Computed values

Q: What does r²SCAN+U give for PtAu$_{2}$CrO$_{6}$ (Pc)?
A: The formation energy is -0.90 eV per atom.

Q: What does a test of r²SCAN+U's magnetic order (no splitting calculated) give for NiIrO$_{4}$ (P$\bar{4}$2$_{1}$m) (remark: not an altermagnet)?
A: The HSE06 mean altermagnetic band splitting is 0.000 eV.

Q: What does r²SCAN give for Er$_{2}$Ga$_{3}$N$_{5}$ (Pmn2$_{1}$) (non-spin-polarized)?
A: The atomic volume is 12.5 A^3/atom.

Q: What does r²SCAN give for Bi$_{3}$GaSe$_{6}$ (P2$_{1}$/m)?
A: The calculated E$_{gap}$ is 1.29 eV.

Q: What does r²SCAN+rVV10 give for CuMgNiCoSe4 (P63/mmc)?
A: The formation energy is -0.53 eV per atom.

Q: What does r²SCAN give for the (100) surface plane of Be$_{2}$GaAl$_{5}$Si$_{2}$N$_{10}$ (P2$_{1}$)?
A: The surface energy per unit area is 2.03 J/m².

Task: estimate the r²SCAN+rVV10 result for TlCaF5 (C2/c).
Answer: atomic volume 17.0 A^3/atom

Q: What does r²SCAN give for MnSi (P2$_{1}$/c)?
A: The formation energy is -0.24 eV per atom.
When MnSi (P213) is measured, the formation enthalpy is -60 kJ/mol.

Task: estimate the r²SCAN+rVV10 result for SnSe$_{2}$ (Pa$\bar{3}$) (non-spin-polarized).
Answer: D$_{calc}$ 5.27 g/cm^3, cohesive energy per atom 3.18 eV per atom and total DOS at the Fermi energy 0.091 per eV per atom
In the lab, SnSe2 (P-3m1) shows a cohesive energy of 3.03 eV per atom (heats of formation). In the lab, SnSe2 (trigonal, P-3m1) shows a density of 6.01 g/cm³.

Q: What does r²SCAN give for SbO$_{2}$ (C2)?
A: The atomic volume is 15.4 A^3/atom.
As measured, SbO2 (Pna21) has a volume of 12.81 Å³/atom (diffraction).

Q: What does r²SCAN give for Au$_{6}$AlSi (Pmc2$_{1}$)?
A: The D$_{calc}$ is 14.27 g/cm^3, the energy relative to competing phases is 35 meV per atom, the cohesive energy per atom is 3.70 eV per atom and the total DOS at the Fermi energy is 0.28 per eV per atom.

Q: What does r²SCAN+rVV10 give for CuPd$_{2}$F$_{6}$ (P2$_{1}$/c)?
A: The maximum local magnetic moment is 1.35 μ_B, the magnetic polarization J is 0.00 T and the E(lowest non-FM order) − E(FM) is -75 meV per magnetic atom.

Task: estimate the r²SCAN+rVV10 result for orthorhombic InS (Pnnm).
Answer: net magnetization 0.00 Bohr magnetons per atom

Q: What does r²SCAN+rVV10 give for CuSnOF7 (P4mm)?
A: The calculated E$_{gap}$ is 0.00 eV.

Q: What does r²SCAN give for Li$_{4}$SbN$_{3}$ (Ibca)?
A: The net magnetization is 0.00 Bohr magnetons per atom.

Task: estimate the r²SCAN result for Zr3N4 (C2/m).
Answer: net magnetization 0.00 Bohr magnetons per atom

Q: What does HSE give for CrMoO$_{4}$ (I4$_{1}$md)?
A: The calculated E$_{gap}$ is 1.86 eV.

Q: What does r²SCAN+rVV10 give for BiSnF$_{5}$ (P2$_{1}$)?
A: The atomic volume is 16.4 A^3/atom.

Q: What does r²SCAN give for MgMn$_{4}$Ge$_{3}$ (P4/nmm)?
A: The atomic volume is 16.5 A^3/atom.

Q: What does r²SCAN+U give for Ca$_{4}$NiO$_{5}$ (Imm2)?
A: The calculated E$_{gap}$ is 3.12 eV.

Q: What does r²SCAN+D4 give for YSbSe (P4/nmm)?
A: The atomic volume is 25.1 A^3/atom.

Q: What does r²SCAN+U give for BaLaYMnO$_{6}$ (Cmcm)?
A: The atomic volume is 14.7 A^3/atom.

Task: estimate the r²SCAN+rVV10 result for the (001) surface plane of CrTe (P4/nmm).
Answer: vacuum work function 5.06 eV

Q: What does GGA-PBEsol give for Gd$_{4}$MgMnCr$_{2}$O$_{12}$ (P$\bar{1}$)?
A: The D$_{calc}$ is 7.67 g/cm^3, the energy relative to competing phases is 19 meV per atom and the total DOS at the Fermi energy is 0.08 per eV per atom.

Task: estimate the r²SCAN result for WB$_{2}$O$_{5}$ (P2$_{1}$/c).
Answer: atomic volume 8.0 A^3/atom

Q: What does r²SCAN+rVV10 give for Cu$_{3}$Cd$_{2}$Zn (R$\bar{3}$m)?
A: The formation energy is -0.06 eV per atom.

Q: What does r²SCAN+rVV10 give for RbBC$_{8}$ (P$\bar{6}$2m)?
A: The D$_{calc}$ is 2.30 g/cm^3, the energy relative to competing phases is 5 meV per atom and the cohesive energy per atom is 6.98 eV per atom.

Q: What does r²SCAN give for V$_{5}$CrGa$_{3}$N$_{3}$ (P3m1)?
A: The modulus of elasticity in shear is 89 GPa and the Young's modulus is 222 GPa.

Q: What does r²SCAN+rVV10 give for Fe$_{2}$Ni$_{2}$PdAs$_{4}$ (Cm)?
A: The atomic volume is 15.2 A^3/atom.

Task: estimate the r²SCAN+rVV10 result for Nb$_{2}$S$_{3}$ (P2$_{1}$/m).
Answer: D$_{calc}$ 5.23 g/cm^3, cohesive energy per atom 5.84 eV per atom and total DOS at the Fermi energy 0.477 per eV per atom
Experiment gives Nb2S3 (phase not stated) a density of 5.9 g/cm³ (pycnometry).

Q: What does r²SCAN give for Mg$_{2}$MnWN$_{4}$ (P6$_{3}$/mmc)?
A: The atomic volume is 9.4 A^3/atom.

Q: What does r²SCAN give for SnGe2Si (Pca21)?
A: The formation energy is 0.04 eV per atom.